Calculations on Ti5Ru4Al (P4/mmm) with DFT-PBEsol yield a formation energy of -0.66 eV per atom.
With MACE-MPA-0 (machine-learned potential), we obtain for Cd₂Li₂KRbTe₄ (No. 21) a shear modulus (VRH average) of 5.21 GPa, a VRH Young's modulus of 14.10 GPa, a Hill-averaged Poisson ratio of 0.354, a v_L (polycrystal) of 2.302 km/s, a transverse elastic wave velocity in the polycrystal of 1.095 km/s and an elastic-constant Debye temperature T_D of 113.9 K.
With MS1, we obtain for RuCeSbO (No. 129) a formation energy of -1.74 eV per atom.
Calculations on Co3Ni5 (P4/mmm) with DFT-PBEsol (remark: without LO-TO splitting) yield an ω_max(Γ) of 293 cm^-1.
With DFT-r2SCAN, we obtain for Sn₂Ta₆As (No. 189) a crystal density of 14.08 g/cm3, an average nearest-neighbour interatomic distance of 2.694 Å, an a of 7.524 Å, a cell parameter along the c axis of 3.362 Å and a mean first-shell distance at the Ta site of 2.996 Å.
With PET-OMAD-S (machine-learned potential), we obtain for HgZnSSe (No. 10) a formation energy of -0.23 eV per atom.
With DFT-PBEsol, we obtain for Pb₂LiNaCl₆ (No. 146) (cell parameters taken from NaLiSn₂Cl₆) a compression modulus of 21 GPa.
With r2SCAN+D3(BJ), we obtain for MoNbSe₄ (No. 164) (uniaxial strain ∥ [112̄0]: -3%) a mean density of states in a window of roughly ±0.4 eV centred on E_F of 0.384 states/eV per atom, a strain-induced change in total energy of 10.13 meV/atom and a uniaxial stress σ (positive in tension) of -5.050 GPa.
Calculations on AuCoLa₂C (No. 123) with r2SCAN+rVV10 (remark: doubtful: the average over energy may be far from the value at the Fermi level itself, and can even change the other way) yield a mean density of states in a window of roughly ±0.2 eV centred on E_F of 0.518 states/eV per atom.
Calculations on NbTa₃Zr₂N₂ (No. 99) (biaxially strained by +1.6% in the (001) plane) with DFT-r2SCAN yield a mean density of states in a window of roughly ±0.2 eV centred on E_F of 0.607 states/eV per atom, a strain-induced change in total energy of 7.053 meV/atom and an average of the two in-plane principal stresses (tension taken as positive) of 4.607 GPa.
With vdW-DF3-opt1, we obtain for TaNb2Cu2Al7 (Cm) a mean density of states in a window of roughly ±0.4 eV centred on E_F of 0.543 states/eV per atom.
With SCAN, we obtain for CuPtBa₂ (No. 160) a mean density of states in a window of roughly ±0.2 eV centred on E_F of 0.832 states/eV per atom and an avg. Fermi velocity v_F of 3.396 10⁵ m/s.
Calculations on Sc₂MgSiSe₆ (No. 148) with mBJ yield a hole conductivity effective mass (directional harmonic mean) of 0.335 m_0.
With r2SCAN+rVV10, we obtain for CuPt₈ (No. 139) an atomic volume of 14.7 Å³/atom.
With SevenNet-l3i5 (machine-learned potential), we obtain for TiTa2Al2 (P4/mbm) (on the lattice of TiMo2Al2) (remark: doubtful: it relaxed to a cell whose proportions differ from the given one's by over 8%) an elastic stiffness constant C44 of 145.3 GPa, a Hill-averaged Poisson ratio of 0.335, a v_L (polycrystal) of 5.504 km/s, a transverse elastic wave velocity in the polycrystal of 2.744 km/s and an elastic-constant Debye temperature T_D of 368.3 K.
Calculations on Zn₂Pt₂Sc (No. 123) (cell parameters taken from LaPt₂Zn₂) with DFT-PBEsol yield a compression modulus of 78 GPa.
Calculations on CuAlBaS₃ (No. 63) with DFT-HSE06 yield a theoretical energy gap of 1.74 eV.
With DFT-HSE06, we obtain for WGe (No. 129) a theoretical energy gap of 0.00 eV.
Calculations on PbMg₂ (No. 225) with WC+SOC yield a theoretical energy gap of 0.00 eV.
Calculations on zinc-blende InN (at p = 5 GPa) with DFT-PBEsol yield an atomic volume of 15.0 Å³/atom. As measured, InN (P63mc) at ambient pressure has a volume of 15.39 Å³/atom (diffraction).
With PET-OMat-S (machine-learned potential), we obtain for Fe₄WV₅ (No. 123) (remark: without LO-TO splitting) an ω_max(Γ) of 325 cm^-1.
With DFT-HSE06, we obtain for Al₂Cu₃Ta (No. 194) a mean density of states in a window of roughly ±0.4 eV centred on E_F of 0.258 states/eV per atom.
Calculations on MgSr₃Ba₄Ge₄ (No. 6) with DFT-HSE06 yield a theoretical energy gap of 0.48 eV.
With DFT-PBEsol, we obtain for anti-ThCr2Si2-type BiDy₂O₂ an atomic volume of 19.8 Å³/atom.
Calculations on C₁₆H₂₄B₂P₂ (No. 2) (at p = 1 GPa) with rVV10 yield a hole conductivity effective mass (directional harmonic mean) of 1.729 m_0.
With DFT-PBEsol, we obtain for ZnCo₄Si₃ (No. 146) (-2.4% (0001) biaxial strain, out-of-plane dimension fixed) a mean density of states in a window of roughly ±0.2 eV centred on E_F of 0.755 states/eV per atom, a spin polarization ratio near the Fermi energy of -6.80 %, a highest spin magnetic moment among all atomic sites of 0.276 μ_B, a strain-induced change in total energy of 21.83 meV/atom and an average of the two in-plane principal stresses (tension taken as positive) of -13.64 GPa.
Calculations on ordered Al₀.₅Ga₀.₅N (No. 156) (ordered P3m1 structure with 38% unlike-atom pairs) with WC (remark: doubtful: it includes the strain energy of another functional's geometry) yield a formation energy of -0.98 eV per atom.
Calculations on C₁₀H₁₄O₄Pt (No. 2) (at p = 1.5 GPa) with GLLB-SC yield a theoretical minimum direct band gap of 3.979 eV.
Calculations on Al₅As₄Bi (No. 82) with DFT-PBEsol yield a compression modulus of 65 GPa.
With AM05, we obtain for NiPt₂Fe₃ (No. 12) (at p = 9 GPa) a mean density of states in a window of roughly ±0.2 eV centred on E_F of 0.736 states/eV per atom, a spin polarization ratio near the Fermi energy of -43.46 % and a highest spin magnetic moment among all atomic sites of 2.706 μ_B.
Calculations on NiBa₃ (No. 65) with r2SCAN+rVV10 yield a formation energy of 0.10 eV per atom.
Calculations on HgTe (No. 164) with LDA (VWN) yield a theoretical energy gap of 0.00 eV. Measurements on HgTe (zincblende, F-43m) find a band gap of 0.0 eV (298 K, zero-gap, direct).